First-principles data

Mg2FeO4 (#65) was studied in r2SCAN+U, where its V/N equals 10.2 Å³/atom.

Within DFT (r2SCAN), Ca2Pm3Tl4 (#164) is found to have a V/N of 29.7 Å³/atom.

BaSi7N10 (Pc) was studied in DFT (r2SCAN), where its V/N equals 11.8 Å³/atom.

LiCaAlF6 (P-31c) was studied in DFT (r2SCAN), where its V/N equals 11.6 Å³/atom. In the lab, it shows a volume of 11.57 Å³/atom (diffraction).